We ran r2SCAN on CoSnF7 (Cmcm) and found that its largest atomic moment is 2.94 μB, its magnetisation is 0.00 T and its lead of parallel spins over the best other order is -11 meV per magnetic atom.
We ran HSE06 on CsFeO2 (No. 29) and found that its largest atomic moment is 3.71 μB, its magnetisation is 0.00 T and its lead of parallel spins over the best other order is -339 meV per magnetic atom. In experiments on CsFeO2 (Pbca), the ordered moment is 3.9 μB (for Fe, neutron powder diffraction).
When Ba6Mn2O18PdTe3 (No. 164) is calculated with HSE06, the largest atomic moment is 4.24 μB and the magnetisation is 0.00 T.
When Fe4H3O8 (No. 1) is calculated with r2SCAN+U, the largest atomic moment is 3.94 μB, the magnetisation is 0.00 T and the lead of parallel spins over the best other order is -105 meV per magnetic atom.
We ran r2SCAN on NbCo4Al3Ge (R3m) and found that its largest atomic moment is 0.91 μB, its magnetisation is 0.04 T, its size of the spin polarisation at Fermi level is 49 % and its lead of parallel spins over the best other order is -27 meV per magnetic atom.
When LaSiTi (No. 139) is calculated with PBE, the largest atomic moment is 0.61 μB, the magnetisation is 0.00 T, the size of the spin polarisation at Fermi level is 0.0 % and the lead of parallel spins over the best other order is -7 meV per magnetic atom.
When Zr3TiCo4 (Im-3m) is calculated with r2SCAN, the largest atomic moment is 1.48 μB, the magnetisation is 0.36 T, the size of the spin polarisation at Fermi level is 56 % and the lead of parallel spins over the best other order is 74.2 meV per magnetic atom.
We ran r2SCAN+rVV10 on europium vanadate (EuVO4) (No. 141) (remark: the magnetic order is undecided) and found that its largest atomic moment is 5.92 μB, its magnetisation is 0.85 T and its lead of parallel spins over the best other order is 0.0 meV per magnetic atom.
We ran r2SCAN on BO4W (No. 141) and found that its largest atomic moment is 0.43 μB, its magnetisation is 0.00 T and its lead of parallel spins over the best other order is -84 meV per magnetic atom.
When FeGa2Ge (P42/mnm) is calculated with r2SCAN, the largest atomic moment is 1.11 μB, the magnetisation is 0.18 T, the size of the spin polarisation at Fermi level is 91 % and the lead of parallel spins over the best other order is 19 meV per magnetic atom.
When MnI2 (P63mc) is calculated with r2SCAN+U, the largest atomic moment is 4.65 μB, the magnetisation is 0.00 T and the lead of parallel spins over the best other order is -1 meV per magnetic atom. In the lab, MnI2 (CdI2 type, P-3m1) shows an ordered moment of 4.6 μB (for Mn, helimagnetic phase).
We ran r2SCAN on Ca2CrO3 (Immm) and found that its largest atomic moment is 2.59 μB, its magnetisation is 0.00 T and its lead of parallel spins over the best other order is -354 meV per magnetic atom.
When IrMn2 (No. 63) is calculated with r2SCAN, the largest atomic moment is 3.68 μB, the magnetisation is 0.00 T, the size of the spin polarisation at Fermi level is 0.0 % and the lead of parallel spins over the best other order is -404 meV per magnetic atom.
We ran r2SCAN on NiO2Rb3 (No. 152) and found that its largest atomic moment is 0.82 μB, its magnetisation is 0.00 T and its lead of parallel spins over the best other order is -8 meV per magnetic atom.
When Gd2MgMnO6 (P21/c) is calculated with PBE, the largest atomic moment is 6.79 μB, the magnetisation is 0.00 T and the lead of parallel spins over the best other order is -9 meV per magnetic atom.
We ran r2SCAN on O3RbRu (No. 148) and found that its largest atomic moment is 1.36 μB, its magnetisation is 0.00 T and its lead of parallel spins over the best other order is -229 meV per magnetic atom.
We ran r2SCAN on Al9BaFe2 (No. 191) and found that its largest atomic moment is 1.19 μB, its magnetisation is 0.00 T, its size of the spin polarisation at Fermi level is 0.0 % and its lead of parallel spins over the best other order is -29 meV per magnetic atom.
When Fe4Li2MoO8 (No. 12) is calculated with r2SCAN+U, the largest atomic moment is 3.97 μB, the magnetisation is 1.21 T and the lead of parallel spins over the best other order is -49.6 meV per magnetic atom.
When Ba6Fe3Ge5Te5 (No. 166) is calculated with r2SCAN (remark: the magnetic order is undecided), the largest atomic moment is 2.57 μB, the magnetisation is 0.14 T, the size of the spin polarisation at Fermi level is 36 % and the lead of parallel spins over the best other order is 0.0 meV per magnetic atom.
We ran r2SCAN on EuS4Y2 (No. 122) (remark: the magnetic order is undecided) and found that its largest atomic moment is 6.75 μB, its magnetisation is 0.54 T and its lead of parallel spins over the best other order is 0.0 meV per magnetic atom.
We ran r2SCAN on Co3CuGaSe5 (No. 21) and found that its largest atomic moment is 2.27 μB, its magnetisation is 0.00 T and its lead of parallel spins over the best other order is -153 meV per magnetic atom.
We ran r2SCAN+U on CaCo4Cu3O12 (No. 204) and found that its largest atomic moment is 0.06 μB, its magnetisation is 0.03 T, its size of the spin polarisation at Fermi level is 32 % and its lead of parallel spins over the best other order is 12 meV per magnetic atom.
We ran PBE on CdGd2Pd (No. 225) and found that its largest atomic moment is 7.03 μB, its magnetisation is 0.00 T, its size of the spin polarisation at Fermi level is 0.0 % and its lead of parallel spins over the best other order is -20 meV per magnetic atom.
We ran PBEsol on BaO4Ru (No. 62) and found that its largest atomic moment is 0.62 μB, its magnetisation is 0.00 T and its lead of parallel spins over the best other order is -61 meV per magnetic atom.
We ran r2SCAN on TcO(SO4)·H2O (No. 5) and found that its largest atomic moment is 1.54 μB and its magnetisation is 0.31 T.
We ran r2SCAN+U on dicalcium manganate (Ca2MnO4) (No. 64) and found that its largest atomic moment is 2.49 μB, its magnetisation is 0.00 T and its lead of parallel spins over the best other order is -34 meV per magnetic atom. In experiments on Ca2MnO4 (K2NiF4 type), the ordered moment is 2 μB (for Mn, neutron diffraction).
When InPd2U2 (No. 127) is calculated with r2SCAN, the largest atomic moment is 2.38 μB, the magnetisation is 0.00 T, the size of the spin polarisation at Fermi level is 0.0 % and the lead of parallel spins over the best other order is -34 meV per magnetic atom. Experimentally, it has an ordered moment of 1.6 μB (for U, 10 K, neutron diffraction).
When CsFe2As2 (I4/mmm) is calculated with r2SCAN, the largest atomic moment is 2.97 μB, the magnetisation is 0.00 T and the lead of parallel spins over the best other order is -418 meV per magnetic atom.
When BaPuF6 (C2) is calculated with r2SCAN (remark: the magnetic order is undecided), the largest atomic moment is 3.57 μB and the magnetisation is 0.40 T.
We ran r2SCAN on diiron arsenide (Fe2As) (No. 57) and found that its largest atomic moment is 2.81 μB, its magnetisation is 0.00 T, its size of the spin polarisation at Fermi level is 0.0 % and its lead of parallel spins over the best other order is -44 meV per magnetic atom. Experiment gives Fe2As (P4/nmm) an ordered moment of 1.28 μB (for Fe, neutron diffraction).
We ran r2SCAN on monoclinic potassium trifluorochromate(II) and found that its largest atomic moment is 3.09 μB, its magnetisation is 0.00 T and its lead of parallel spins over the best other order is -4 meV per magnetic atom. Experimentally, KCrF3 (C2/m) has an ordered moment of 3.34 μB (monoclinic perovskite (I112/m), for Cr, 10 K, neutron powder diffraction).
When Fe3Mg7O10 (No. 164) is calculated with r2SCAN, the largest atomic moment is 3.54 μB, the magnetisation is 0.31 T, the size of the spin polarisation at Fermi level is 76 % and the lead of parallel spins over the best other order is -57 meV per magnetic atom.